First-principles data

TPSS run on alpha-NiS (P63/mmc) finished: volume = 13.3 Å³/atom; vs expt.: volume = 13.71 Å³/atom (300 K, diffraction)
PBE0 run on Li₂CuSb (No. 216), -1% uniaxial strain along [111] finished: calculated smallest direct gap = 2.270 eV
LDA run on rocksalt calcium monotelluride (No. 225), at 1 GPa finished: hole mass (harmonic mean over directions) = 0.280 m_e
LDA run on antifluorite dilithium sulfide finished: longitudinal speed of sound in a polycrystal = 7.317 km/s, transverse speed of sound in a polycrystal = 4.535 km/s, elastic Debye temperature = 612.0 K
r2SCAN run on HfTaCN (No. 156) finished: calculated band gap = 0.00 eV
PBEsol run on BeZnSeTe (No. 156), +1.5% biaxial strain in the (0001) plane (remark: without LO-TO splitting) finished: top optical phonon = 502 cm-1
LDA run on SiC (P-6m2), -1% biaxial strain in the (0001) plane finished: lowest optical phonon at the zone centre (negative if imaginary) = 70.79 cm⁻¹
r2SCAN run on KTaO3 (Pm-3m), -1.2% biaxial strain in the (001) plane finished: density = 7.114 g/cm³, mean distance to the nearest neighbour = 2.144 Å, shortest distance from Ta to its first shell of neighbours = 1.974 Å, longest distance from Ta to its first shell of neighbours = 2.007 Å, strain normal to the (001) plane = 0.450 %; vs expt.: unstrained KTaO3 (cubic perovskite, Pm-3m): density = 7.022 g/cm³ (calculated from crystal structure)